Computed values

HfTiSSe₂Te (Pm), [001], [010] shear strain component = +6.75%
functional: rev-vdW-DF2
shearing stress: 2.670 GPa

RbZn₂I₅ (C2)
functional: DFT-r2SCAN
hole effective mass (harmonic mean over directions): 1.069 m_e

Ag₂Au₅ (R3̄m)
functional: AM05
DOS within ~0.2 eV of EF: 0.271 states/eV per atom

InB4P3N2 (R3m)
functional: rev-vdW-DF2
formation enthalpy: -0.2 eV atom⁻¹

Y2Pt10Cd3Ga (Amm2)
functional: DFT-PBEsol
formation enthalpy: -0.6 eV atom⁻¹

ordered Ga₂S₀.₅Te₂.₅ (C2/m)
functional: DFT-HSE06
remark: doubtful: this method may have relaxed the cell to another structure than the given one
volume: 27 Å3/atom

hexagonal CdTe, [112̄0], [11̄00] shear strain component = +2.4%
functional: PET-OMat-S (machine-learned potential)
energy relative to the unstrained structure: 0.784 meV atom⁻¹
shearing stress: 0.290 GPa

Mg2LuBiO6 (R3)
functional: MACE-MPA-0 (machine-learned potential)
remark: without LO-TO splitting
highest optical phonon frequency at Γ: 596 cm^-1

HfZr₃Ni₂Ge₂Si₂ (Cm), pressurized to 5 GPa
functional: DFT-PBEsol
volume: 15 Å3/atom

Cu₅CoAl₄ (P4/mmm)
functional: PET-OMat-S (machine-learned potential)
remark: without LO-TO splitting
highest optical phonon frequency at Γ: 325 cm^-1

IBr₃ (P1̄), pressurized to 1 GPa
functional: HSE06+D3
average electron effective mass: 0.36 m_e

MoNi₇ (Fm3̄m), -1.5% biaxial strain parallel to (001)
functional: MACE-MPA-0 (machine-learned potential)
volume: 11 Å3/atom

In7GaP2As6 (Pmm2), +2% biaxial strain in the (001) plane
functional: DFT-HSE06
computed Eg (direct): 0.446 eV

C14H8Se2 (Pbca), at 1 GPa
functional: HISS
computed electronic band gap: 3.4 eV

In₃Al₂N₄As (Imm2), +1.6% biaxial strain parallel to (001)
functional: DFT-r2SCAN
largest In–ligand distance in the first coordination shell: 2.213 Å
ε⊥ (normal to the (001) plane): -2.073 %

InCr₄NiSe₈ (F4̄3m)
functional: DFT-PBEsol
remark: doubtful
volume: 20 Å3/atom

paraelectric LiNbO₃
functional: PBEsol+SOC
computed electronic band gap: 2.5 eV
measured: LiNbO3 (R3c): band gap 3.76 eV (powder, diffuse reflectance)

BaCuZn₃ (Pm3̄m), cell parameters taken from BaPtZn₃
functional: DFT-r2SCAN
K0: 37 GPa

Ti₅MoRu₄ (P4/mmm)
functional: DFT-r2SCAN
a-axis length: 3.073 Å
lattice parameter c: 15.54 Å
mass density: 8.368 g cm⁻³
nearest-neighbor distance averaged over all atoms: 2.660 Å

NaAl₂S₃I (Cm)
functional: DFT-HSE06
mean Na-site bond distance (CN = 4): 2.901 Å

MgRh₄Al₃ (Cmmm)
functional: vdW-DF2
remark: doubtful: it includes the strain energy of another functional's geometry
formation enthalpy: -0.9 eV atom⁻¹

Ba3SrGe2O8 (Amm2)
functional: DFT-r2SCAN
hole effective mass (harmonic mean over directions): 1.892 m_e

AuSnSb (P2₁3)
functional: PET-MAD-S 1.6 (machine-learned potential)
remark: without LO-TO splitting
highest optical phonon frequency at Γ: 160 cm^-1

Ti₄ZnSiC₂ (P6̄m2)
functional: PET-OMat-S (machine-learned potential)
formation enthalpy: -0.7 eV atom⁻¹